Calculated properties

[r2SCAN meta-GGA] Ta2O5 (#225), (100) surface: surface energy γ = 0.91 J/m²
[QSGW] Mo3CrLi4Cs4O16 (#215): calculated bandgap energy = 7.36 eV
[r2SCAN+U] olivine FeLiPO4: magnetic moment per atom = 0.00 μB/atom [observed: saturation moment per atom 0.6286 μB (orthorhombic olivine, single crystal, in a saturating field, 5 K, pulsed-field magnetization)]
[r2SCAN meta-GGA] Ti36AlN40 (#99): heat of formation = -1.81 eV per atom
[r2SCAN+rVV10] RbPaO3 (Pm-3m): crystal density = 7.26 g cm⁻³, energy relative to the most stable decomposition products = -160 meV per atom, cohesive energy per atom = 6.64 eV per atom
[r2SCAN meta-GGA] TaAlBa2O6 (#225): crystal density = 7.58 g cm⁻³, energy relative to the most stable decomposition products = 0 meV per atom, cohesive energy per atom = 6.55 eV per atom
[r2SCAN meta-GGA] Na6Sn2B4O16S (#203), (100) surface: ionization energy = 5.39 eV
[r2SCAN meta-GGA] RhCoGe2 (#14): largest atomic magnetic moment = 1.21 μB, spontaneous magnetization = 0.00 T, abs((N_↑ − N_↓)/(N_↑ + N_↓)) at EF = 0.00 %, lowest energy among non-FM spin configurations, referenced to FM = -39 meV per magnetic atom
[HSE06 hybrid DFT] H2SiCO (P4/m): calculated Eg (direct) = 5.85 eV
[a search for surface states (r2SCAN)] thortveitite-type In2Si2O7: calculated portion of the bandgap spanned by surface states = 0.65 eV, calculated extension of filled surface states into the gap from the valence band edge = 0.29 eV, calculated in-gap extent of unoccupied surface states below the bulk CBM = 0.36 eV
[r2SCAN+rVV10] NaLiMgGeSe4 (I-4): heat of formation = -1.04 eV per atom
[r2SCAN meta-GGA] Sr5NiPd2Zn2 (Cmc21): heat of formation = -0.35 eV per atom
[r2SCAN+rVV10] Sn3Cd4PbLi8Te16 (#6): compression modulus = 27 GPa
[r2SCAN+rVV10] V3Te2Br4 (#164), (0001) surface: work function = 4.93 eV
[r2SCAN meta-GGA] Lu6Fe4Pd5 (Cmmm) (remark: the magnetic order is undecided): magnetic moment per atom = 0.00 μB/atom
[HSE06 hybrid DFT] Zn(NH2)F (P212121): calculated bandgap energy = 4.98 eV
[HSE06 hybrid DFT] Li23N8H (P3m1): calculated bandgap energy = 2.55 eV
[r2SCAN+rVV10] Cd3(SH)S2Cl (C2/c): heat of formation = -0.77 eV per atom
[r2SCAN+rVV10] ordered MgIn2Se0.5S3.5 (#8): heat of formation = -1.03 eV per atom
[r2SCAN meta-GGA] Bi3CoMg4Na4 (#12), (001) surface: adsorption energy of the undissociated CH4 molecule with the r²SCAN meta-GGA = -0.09 eV
[r2SCAN meta-GGA] BeGdBO4 (#1): elastic shear modulus = 95 GPa, Young's modulus = 242 GPa
[r2SCAN meta-GGA] FeCoSn4 (I422): calculated bandgap energy = 0.00 eV
[r2SCAN meta-GGA] Rh3Nb (#194): elastic shear modulus = 151 GPa, Young's modulus = 383 GPa
[r2SCAN+rVV10] SnZn11Te8Se4 (#1): heat of formation = -0.54 eV per atom